DFT (PBE) gives 2H-SiC (P63mc, No. 186) (+0.5% biaxial strain in the (0001) plane) a ΔE vs. the undeformed cell of 0.921 meV/atom and an avg. in-plane stress (+ = tension) of 2.866 GPa. SevenNet-0 (machine-learned potential) gives Co3Cu4Ti (P3m1, No. 156) a bulk modulus K of 124 GPa. r2SCAN+D3(BJ) predicts that Al2SeS (P-6m2, No. 187) (on the lattice of Ga2SeS) has a theoretical band-gap energy of 1.39 eV. DFT (PBE) predicts that ScSb (Fm-3m, No. 225) (on the lattice of ScSe) has an elastic stiffness constant C44 of 17.26 GPa, a direction-averaged ωp of 3.700 eV, a ⟨ρλ⟩ (orientational average) of 28.20 10⁻¹⁶ Ω m² and an isotropic Poisson ratio (VRH) of 0.347. DFT (PBEsol) gives WVO4 (Cmmm, No. 65) (at 8 GPa) a unit-cell edge length a of 6.591 angstrom, a b of 6.727 angstrom, a lattice parameter c of 2.701 angstrom, a ρ of 8.286 g/cm³, an avg. NN distance rNN of 1.910 angstrom and a mean V-site bond distance (CN = 6) of 1.913 angstrom. PET-OMAD-S (machine-learned potential) predicts that Al6N3PAs2 (Cm, No. 8) (-1.5% uniaxial strain along [001]) has a mean atomic volume of 15.2 Å3/atom. DFT (PBE) gives SnZr3Ge4 (P-43m, No. 215) an E_f of 0.29 eV per atom. MACE-MPA-0 (machine-learned potential) gives Nb2MoSi6 (C222) (-2.25% biaxial strain in the (001) plane) a mean atomic volume of 13.8 Å3/atom. PET-MAD-S 1.6 (machine-learned potential) predicts that Cs2AgBiSb2 (P-4m2) has a lowest ω_opt(Γ) (< 0 if imaginary) of 45.44 cm-1. PBE+D3(BJ) predicts that CuSnO2 (P4mm, No. 99) (-3% uniaxial strain along [100]) has an average DOS within approximately ±0.2 eV of the Fermi level of 0.408 states/eV per atom, an avg. Fermi velocity vF of 3.513 10⁵ m/s and an axial stress under uniaxial loading (tensile positive) of -4.057 GPa. Experiment gives BN (hexagonal (h-BN), P63/mmc) a smallest direct gap of 6.45 eV (film, doped, 300 K, photocurrent excitation spectroscopy). rev-vdW-DF2 gives hexagonal BN (-1.6% uniaxial strain along [11-20]) a theoretical minimum direct band gap of 3.561 eV. DFT (PBE) gives berlinite AlPO4 (+2% biaxial strain in the (0001) plane) an ε⊥ (normal to the (0001) plane) of -0.578 %.